1. AlBN2 [P3m1, no. 156], under biaxial strain of -3% in the (0001) plane: r2SCAN lattice parameter a 2.756 angstrom, length of lattice vector c 18.82 angstrom, calculated density 3.532 g/cm³, mean nearest-neighbour distance 1.650 angstrom, minimum first-shell distance around N 1.518 angstrom, longest N–X distance (X = first-shell neighbor) 1.885 angstrom
2. Li2CoCl4 [Cmmm, no. 65]: PBEsol lattice parameter a 7.176 angstrom, lattice parameter b 10.17 angstrom, length of lattice vector c 3.474 angstrom, calculated density 2.812 g/cm³, mean nearest-neighbour distance 2.432 angstrom [measured: a = 7.139, b = 10.19, c = 3.594 Å (low temperature orthorhombic, 3.5 K, neutron powder diffraction, on the paper's own axes)]
3. TaNbCN [P4/mmm, no. 123]: r2SCAN lattice parameter a 3.133 angstrom, length of lattice vector c 4.458 angstrom, calculated density 11.38 g/cm³, mean nearest-neighbour distance 2.215 angstrom, minimum first-shell distance around N 2.215 angstrom, longest N–X distance (X = first-shell neighbor) 2.229 angstrom
4. Ti3NiSi4 [Pm, no. 6], under biaxial strain of -4.5% in the (100) plane: PBEsol lattice parameter a 5.097 angstrom, lattice parameter b 3.699 angstrom, length of lattice vector c 5.633 angstrom, calculated density 5.033 g/cm³, mean nearest-neighbour distance 2.399 angstrom, minimum first-shell distance around Si 2.238 angstrom
5. CdZnSeTe [Pmm2]: PBE lattice parameter a 4.339 angstrom, lattice parameter b 4.387 angstrom, length of lattice vector c 6.220 angstrom, calculated density 5.391 g/cm³, mean nearest-neighbour distance 2.613 angstrom
6. HfNiSi2 [Pmm2], at 20 GPa: PBEsol lattice parameter a 3.648 angstrom, lattice parameter b 12.45 angstrom, length of lattice vector c 4.556 angstrom, calculated density 9.413 g/cm³, mean nearest-neighbour distance 2.375 angstrom, minimum first-shell distance around Si 2.268 angstrom
7. Mn2IrCo [C2/m, no. 12], under biaxial strain of +3% in the (001) plane: PBEsol (remark: not the ground state) lattice parameter a 8.560 angstrom, lattice parameter b 2.637 angstrom, length of lattice vector c 4.243 angstrom, calculated density 12.79 g/cm³, mean nearest-neighbour distance 2.455 angstrom, minimum first-shell distance around Mn 2.411 angstrom
8. Ti3CoAl2C [Fd-3m]: PBE lattice parameter a 11.43 angstrom
9. HfWO4 [P4/mmm, no. 123]: PBEsol lattice parameter a 3.533 angstrom, length of lattice vector c 4.857 angstrom, calculated density 11.68 g/cm³, mean nearest-neighbour distance 2.126 angstrom, minimum first-shell distance around W 2.117 angstrom, longest W–X distance (X = first-shell neighbor) 2.117 angstrom
10. Ta4VC5 [I4/mmm]: PBE lattice parameter a 3.138 angstrom, length of lattice vector c 22.10 angstrom, calculated density 12.74 g/cm³, mean nearest-neighbour distance 2.170 angstrom, minimum first-shell distance around V 2.146 angstrom, longest V–X distance (X = first-shell neighbor) 2.219 angstrom
11. TaNbO5 [P21/m, no. 11], +1.2% axial strain in the [010] direction: PBE lattice parameter a 3.862 angstrom, lattice parameter b 7.856 angstrom, length of lattice vector c 6.852 angstrom, calculated density 5.892 g/cm³, mean nearest-neighbour distance 1.945 angstrom, minimum first-shell distance around O 1.885 angstrom
12. Ga3AsSb2 [P3m1, no. 156]: r2SCAN lattice parameter a 4.234 angstrom, length of lattice vector c 10.37 angstrom, calculated density 5.443 g/cm³, mean nearest-neighbour distance 2.553 angstrom, minimum first-shell distance around As 2.459 angstrom, longest As–X distance (X = first-shell neighbor) 2.556 angstrom
13. MgZnO2 [Pmn21, no. 31]: PBE lattice parameter a 3.299 angstrom, lattice parameter b 11.38 angstrom, length of lattice vector c 5.227 angstrom, calculated density 4.120 g/cm³, mean nearest-neighbour distance 1.991 angstrom, minimum first-shell distance around O 1.980 angstrom
14. Au4PbSnP4 [Amm2, no. 38]: PBE lattice parameter a 11.32 angstrom, lattice parameter b 3.281 angstrom, length of lattice vector c 11.51 angstrom, calculated density 9.615 g/cm³, mean nearest-neighbour distance 2.412 angstrom, minimum first-shell distance around Sn 2.869 angstrom
15. Cd5HgZn2Se8 [P3m1, no. 156], +1% axial strain in the [0001] direction: PBE lattice parameter a 4.289 angstrom, length of lattice vector c 28.62 angstrom, calculated density 5.554 g/cm³, mean nearest-neighbour distance 2.623 angstrom, minimum first-shell distance around Cd 2.665 angstrom, longest Cd–X distance (X = first-shell neighbor) 2.696 angstrom
16. simple cubic bismuth, at 3 GPa: PBE lattice parameter a 3.214 angstrom, calculated density 10.46 g/cm³, mean nearest-neighbour distance 3.214 angstrom, minimum first-shell distance around Bi 3.214 angstrom, longest Bi–X distance (X = first-shell neighbor) 3.214 angstrom, volumetric strain -5.445 % [measured: Bi (rhombohedral, R-3m) at ambient pressure: density 9.8 g/cm³ (298 K)]